According to DFT (PBEsol), IrTi3Si4 (No. 6) (-3% uniaxial deformation along [001]) has a cell length a of 4.927 angstrom, a b of 3.813 angstrom, a cell length c of 5.954 angstrom, a mass density of 6.656 g/cc, a mean nearest-neighbor separation of 2.485 angstrom and a shortest Si nearest-neighbour distance of 2.441 angstrom. According to PBE+D3(BJ), ReWSe4 (No. 187) (at 1 gigapascals) has a cell volume per atom of 19.2 Å3/atom. At the MACE-MPA-0 (machine-learned potential) level, Nb2O5 (niobium pentoxide) (No. 55) shows a cell volume per atom of 17.7 Å3/atom. As measured, Nb2O5 (C2/c) has a volume of 11.91 Å³/atom (diffraction). According to DFT (PBE), Rb2AgBiCl6 (P4/mmm) has an E_f of -1.29 eV/atom. At the revTPSS level, Sn4WTi (No. 43) shows a calculated E_gap of 0.00 eV. According to PET-OMat-S (machine-learned potential), MnS (P63/mmc) (at 3 GPa) has a cell volume per atom of 14.4 Å3/atom. Measurements on MnS (F-43m) at ambient pressure find a volume of 21.95 Å³/atom (diffraction). At the MACE-MPA-0 (machine-learned potential) level, Ir2CeP2 (No. 129) shows a cell volume per atom of 16.7 Å3/atom. According to DFT (PBEsol), NiNa2Cl4 (No. 141) (FM state) has an E_f of -1.20 eV/atom. According to DFT (PBE), gamma-tin nitride (at 12 gigapascals) (remark: doubtful) has a directionally averaged hole effective mass (harmonic mean) of 0.822 m₀. At the PBE0@PBE level, MgSiO3 (magnesium metasilicate) (No. 12) ((100) plane strained biaxially by +3%) shows a calculated smallest direct gap of 7.309 eV. In experiments on unstrained MgSiO3 (enstatite, Pbca), the band gap is 8.8 eV (300 K, normal-incidence specular reflectance). At the vdW-DF2 level, W4GaS8 (F-43m) (+1.5% biaxial strain in the (001) plane) (remark: doubtful: the average over energy may be far from the value at the Fermi level itself, and can even change the other way) shows a N(E) within ~0.4 eV of EF of 0.376 states/eV per atom. At the r2SCAN meta-GGA level, NiPd5Te6 (No. 164) (keeping the Cr5NiTe6 lattice) shows a N(E) within ~0.4 eV of EF of 0.577 states/eV per atom. At the r2SCAN meta-GGA level, LiMo3O4 (Cmmm) (at 20 GPa) shows a N(E) within ~0.2 eV of EF of 0.420 states/eV per atom. At the PET-MAD-S 1.6 (machine-learned potential) level, GeNiSi (No. 216) ((001) plane strained biaxially by -2%) shows an E(ε) − E(0) of 7.435 meV atom⁻¹ and an average of the two in-plane principal stresses (tension taken as positive) of -4.252 GPa. At the DFT-LDA level, SnSi2Ge3 (No. 156) shows a wavenumber of the lowest-lying optical phonon at the Brillouin zone centre (negative if imaginary) of 49.23 cm^-1. At the DFT (PBE) level, SnAgIn3 (No. 8) shows a N(E) within ~0.2 eV of EF of 0.445 states/eV per atom. According to PBE+D3(BJ), AlCl3 (aluminum chloride) (No. 12) has a cell length a of 5.942 angstrom, a b of 10.29 angstrom, a cell length c of 6.194 angstrom, a mass density of 2.463 g/cc, a mean nearest-neighbor separation of 2.331 angstrom and a β (conventional cell) of 108.2 °. Experimentally, it has a = 5.914, b = 10.234, c = 6.148 Å (diffraction structure refinement, on the paper's own axes) and a density of 2.44 g/cm³ (given as relative density). At the r2SCAN+rVV10 level, Nb4AsP3 (No. 5) shows a N(E) within ~0.4 eV of EF of 0.238 states/eV per atom. At the PET-MAD-S 1.6+D3(BJ) (machine-learned potential) level, AlBNP (No. 187) ([1-100]–[11-20] shear strain: +4.5%) shows an E(ε) − E(0) of 13.84 meV atom⁻¹ and a τ_shear of 6.671 GPa. According to DFT (PBEsol), In2Ag2SeTe3 (No. 5) ((001) plane strained biaxially by +1.2%) has a cell volume per atom of 31.6 Å3/atom. At the DFT-LDA level, VW2MoS8 (P3m1) (at 2 GPa) shows a calculated E_gap of 0.00 eV. At the PET-OMat-S (machine-learned potential) level, Cu2Ni3Co3 (No. 25) ((100) plane strained biaxially by +2%) shows a cell volume per atom of 11.4 Å3/atom. According to CHGNet 0.3.0 (machine-learned potential), ε-FeSi (P213) (+1% biaxial strain in the (111) plane) has an E(ε) − E(0) of 0.809 meV atom⁻¹ and an average of the two in-plane principal stresses (tension taken as positive) of 1.118 GPa. At the r2SCAN meta-GGA level, Zr2SnCaO6 (No. 123) shows an E_f of -2.94 eV/atom. At the DFT (PBE) level, LuTaO4 (lutetium tantalate) (No. 115) shows an E_f of -3.01 eV/atom. According to DFT (PBEsol), Pb2BiTaO6 (Amm2) has a directionally averaged hole effective mass (harmonic mean) of 0.592 m₀. According to HSE06@PBE, Na5Cl3I2 (No. 12) has a calculated smallest direct gap of 4.422 eV. According to DFT (PBEsol), Al2Ga4P5As (No. 25) has a vL (polycrystal) of 6.261 km/s, a S-wave velocity of the polycrystalline material of 3.595 km/s and a θD from the mean sound velocity of 433.5 K. At the BLYP level, AgAu4Pd (P-6m2) shows an E_f of -0.03 eV/atom. At the DFT (PBEsol) level, cubic double perovskite MoMnSr2O6 (No. 225) shows a magnetization M of 0.12 Bohr magnetons per atom. According to MACE-MPA-0 (machine-learned potential), Nb2AsP (No. 44) ((100) plane strained biaxially by +1%) has a cell volume per atom of 16.7 Å3/atom. At the LDA (VWN) level, MoReSe4 (P-6m2) shows a N(E) within ~0.2 eV of EF of 0.613 states/eV per atom.